compound  symmetry  system  functional  remark  result  expt.
Cs3SeS4  C2  -  r2SCAN+rVV10  -  formation energy per atom -0.92 eV/atom  -
cubic NiPt  #227  -  DFT-r2SCAN  -  crystallographic density Dx 15.85 g/cm³; ΔE vs. competing phases 57 meV per atom; cohesive energy (E_coh) 5.24 eV/atom; density of states at the Fermi level 0.94 per eV per atom  -
rhombohedral Cl6GdLa  #146  -  DFT-r2SCAN  -  compression modulus 8 GPa  -
tetragonal CdP2Si  #122  -  DFT-r2SCAN  -  modulus of elasticity in shear 43 GPa; E-modulus 109 GPa  -
(0001)-oriented hexagonal Au2N2TaTi2 surface  #194  -  DFT-r2SCAN  -  E_vac − EF 4.29 eV  -
rhombohedral H6Na2O6Pb  #148  -  r2SCAN+rVV10  -  crystallographic density Dx 4.11 g/cm³; ΔE vs. competing phases -10 meV per atom; cohesive energy (E_coh) 3.70 eV/atom  H6Na2O6Pb (phase not stated): density 3.943 g/cm³
trigonal Au2Te6Ti  #164  -  r2SCAN+D4  -  modulus of elasticity in shear 18 GPa; E-modulus 46 GPa  -
(100)-oriented monoclinic Cs3O6Pb4Tl surface  #11  -  DFT-r2SCAN  about 1.0 eV less on a face of like energy  ionization potential (semilocal DFT) 4.30 eV; EA (semi-local DFT) 1.65 eV  -
triclinic As2I9Sc  #1  -  r2SCAN+rVV10  -  formation energy per atom -0.61 eV/atom  -
(011)-oriented monoclinic CF6O2Te surface  #10  -  r2SCAN+rVV10  -  surface energy γ 0.11 J/m²  -
monoclinic Ni7Pt5  #3  -  DFT-r2SCAN  -  atomic volume 12.9 Å3/atom  -
YCo4B  P6/mmm  (0001) surface  DFT-r2SCAN  -  surface energy γ 2.16 J/m²  -
(10-11)-oriented rhombohedral AsCu3MoSe3 surface  #160  -  DFT-r2SCAN  -  surface energy γ 0.53 J/m²  -
orthorhombic N3TaTh  #63  -  DFT-r2SCAN  -  modulus of elasticity in shear 138 GPa; E-modulus 349 GPa  -
trigonal Ca3InTe4Tl  #164  pH: 7  a Pourbaix diagram (r2SCAN, with tabulated energies of ions and oxides)  -  energy above the Pourbaix hull at pH = 7 and E = 1.23 V 3.56 eV/atom; fraction of non-O, non-H atoms dissolved or released as gas at pH 7 and 1.23 V 70 %; Pilling–Bedworth ratio for the O-containing solids formed at pH 7 and 1.23 V 0.3  -
monoclinic C8Hf3Sn6Ti9  #6  -  DFT-r2SCAN  -  net magnetization 0.00 μB/atom  -